Simulation summary

InBTeF4 (#216) was studied in DFT (LDA) (remark: doubtful), where its DOS near EF (about ±0.2 eV) equals 0.089 states/eV per atom.
strontium ruthenium oxide (Sr3Ru2O7) (#139) (-3.6% uniaxial strain along [001]) was studied in DFT-PBEsol, where its DOS near EF (about ±0.4 eV) equals 0.428 states/eV per atom, its spin polarization P close to the Fermi level equals -13.40 %, its maximum atom-resolved spin moment equals 1.248 Bohr magnetons, its ΔE vs. the undeformed cell equals 11.35 meV per atom and its axial stress under uniaxial loading (tensile positive) equals -8.979 GPa.
hafnium tantalum carbide (HfTaC) (#156) was studied in SevenNet-l3i5 (machine-learned potential), where its lowest optical phonon frequency at Γ (imaginary shown as negative) equals 111.8 cm^-1.
bismuth scandium aluminum oxide (Bi2ScAlO6) (#123) was studied in DFT (r2SCAN) (remark: doubtful), where its hole effective mass (harmonic mean over directions) equals 1.322 m_0.
chromium aluminum oxide (CrAl3O6) (#146) (at 1.5 GPa) was studied in hybrid DFT (HSE06), where its maximum atom-resolved spin moment equals 2.870 Bohr magnetons.
Within DFT-PBEsol, manganese cobalt boride (MnCoB4) (#25) is found to have an average volume per atom of 8 Å³/atom.
Within PBE+U, europium strontium zirconium oxide (EuSrZr2O6) (#65) is found to have a computed gap between occupied and unoccupied bands at the sampled k-points (may overestimate the band gap, reported as 0 below 0.1 eV) of 1.37 eV.
Within RPBE, strontium hafnium manganese oxide (Sr2HfMnO6) (#123) (-2.4% biaxial strain in the (001) plane) (remark: not the ground state) is found to have a magnetization M of 0.3 μ_B/atom.
Within DFT (r2SCAN), CdPb2SeTe2 (#156) is found to have an average volume per atom of 40 Å³/atom.
B1 LuS was studied in SevenNet-l3i5 (machine-learned potential), where its isotropic shear modulus μ (Hill approximation) equals 29.75 GPa, its Hill-averaged Young's modulus equals 81.09 GPa, its elastic modulus C11 equals 196.1 GPa, its elastic modulus C12 equals 49.92 GPa, its elastic modulus C44 equals 14.62 GPa and its ν_VRH equals 0.363.
Within r2SCAN+rVV10, cobalt selenide (CoSe) (#225) (at 3 GPa) is found to have a DOS near EF (about ±0.2 eV) of 0.954 states/eV per atom and a mean carrier speed at the Fermi energy of 5.136 10⁵ m/s.
Within DFT (LDA), gallium aluminum nitride (GaAlN2) (#156) (remark: without LO-TO splitting) is found to have a highest Γ-point phonon frequency of 716 cm^-1.
cadmium chloride (CdCl2) (#166) (+4.5% shear strain between [1-100] and [0001]) was studied in r2SCAN+D3(BJ), where its computed bandgap energy equals 4.0 eV. As measured, unstrained CdCl2 (R-3m) has a band gap of 6.4 eV (single crystal, near-normal-incidence reflectance).
Within DFT (r2SCAN), MoO3-II (P21/m) (remark: doubtful: it includes the strain energy of another functional's geometry) is found to have an energy difference ΔE with respect to the P21/c phase of 27.80 meV per atom.
La5Si5I3 (#12) was studied in PET-OMat-S (machine-learned potential), where its average volume per atom equals 29 Å³/atom.
MgCuAsCl (#119) was studied in DFT (r2SCAN), where its DOS near EF (about ±0.2 eV) equals 0.380 states/eV per atom.
Within DFT-PBEsol, intermetallic CuFe (#187) (-3% biaxial strain in the (10-10) plane, other dimensions held) is found to have a magnetization M of 1.1 μ_B/atom. In experiments on unstrained CuFe (alloy, Fm-3m), the saturation moment per atom is 1.162 μB (0 K, saturation magnetization).
sinoite (Si2N2O) was studied in PET-OMAD-S+D3(BJ) (machine-learned potential), where its lowest optical phonon frequency at Γ (imaginary shown as negative) equals 173.9 cm^-1.
potassium iron chloride (KFeCl3) (#62) (-0.75% biaxial strain in the (010) plane) was studied in MACE-MPA-0 (machine-learned potential), where its average volume per atom equals 25 Å³/atom. In experiments on unstrained KFeCl3 (Pnma), the volume is 23.70 Å³/atom (diffraction).
Y2Se2Te (#119) was studied in DFT (LDA), where its average volume per atom equals 32 Å³/atom.
HfPtS2Se2 (#10) (on the lattice of TiPtS2Se2) was studied in PBE+D3(BJ), where its mean nearest-neighbour distance equals 2.478 angstrom and its ⟨dNN⟩ (Hf site, 6-fold coordination) equals 2.595 angstrom.
lead iron titanium oxide (PbFe2TiO6) (#146) (-0.5% biaxial strain in the (0001) plane) was studied in DFT-PBEsol, where its a-axis lattice constant equals 5.242 angstrom, its c-axis length equals 14.12 angstrom, its crystal density equals 6.860 g/cm³, its mean nearest-neighbour distance equals 1.986 angstrom, its minimum first-shell coordination distance d_min of Fe equals 1.919 angstrom and its first-shell Fe bond distance (max.) equals 2.113 angstrom.
Within SevenNet-l3i5+D3(BJ) (machine-learned potential), calcium zirconium oxide (CaZrO3) (#156) (+1% biaxial strain in the (0001) plane) (remark: without LO-TO splitting) is found to have a highest Γ-point phonon frequency of 629 cm^-1.
Within DFT-PBEsol, AuCu3Sn4 (P2/m) (-1.5% uniaxial strain along [100]) is found to have a computed bandgap energy of 0.0 eV.
HfSO5 (#62) was studied in DFT (r2SCAN), where its formation energy equals -2.4 eV/atom.
Within r2SCAN+rVV10, SnS (F-43m) is found to have an average volume per atom of 33 Å³/atom. In experiments on SnS (Pnma), the volume is 24.31 Å³/atom (diffraction).
Ce2AsO2 (I4/mmm) was studied in DFT-PBE, where its DOS near EF (about ±0.2 eV) equals 1.843 states/eV per atom, its spin polarization P close to the Fermi level equals 91.23 % and its maximum atom-resolved spin moment equals 0.428 Bohr magnetons.
Within DFT-PBEsol, intermetallic TaRuIrCo (#47) (-1.5% biaxial strain in the (100) plane, other dimensions held) is found to have a DOS near EF (about ±0.2 eV) of 0.780 states/eV per atom, a mean carrier speed at the Fermi energy of 4.221 10⁵ m/s, a ΔE vs. the undeformed cell of 13.66 meV per atom and a mean in-plane stress σ∥ (positive = tensile) of -11.03 GPa.
Zr2GeSiO8 (I-4) (-1% biaxial strain in the (100) plane) was studied in DFT-PBE (remark: doubtful), where its electron effective mass m* equals 1.60 m_0.
Within DFT-PBEsol, tantalum oxide (Ta2O5) (#59) (+3% uniaxial strain along [001], other dimensions held) is found to have a mean nearest-neighbour distance of 1.896 angstrom, a minimum first-shell coordination distance d_min of Ta of 1.841 angstrom and a first-shell Ta bond distance (max.) of 2.197 angstrom.
hcp Pd was studied in DFT-PBEsol, where its DOS near EF (about ±0.2 eV) equals 2.347 states/eV per atom and its mean carrier speed at the Fermi energy equals 2.501 10⁵ m/s.
hexagonal close-packed Y was studied in WC, where its DOS near EF (about ±0.2 eV) equals 1.946 states/eV per atom and its mean carrier speed at the Fermi energy equals 2.587 10⁵ m/s.